Computed values

1. YRh2P2 in P4/nmm: DFT (r2SCAN) cell length a 4.100 Å, unit cell dimension c 9.455 Å, ρ 7.453 g/cm^3, average nearest-neighbor distance ⟨dNN⟩ 2.494 Å
2. silicon dioxide in Pnma: DFT (r2SCAN) calculated direct gap Eg,dir 6.903 eV [experimental value: SiO2 (P42/mnm): optical gap = 8.75 eV (single crystal, 290 K, optical absorption threshold)]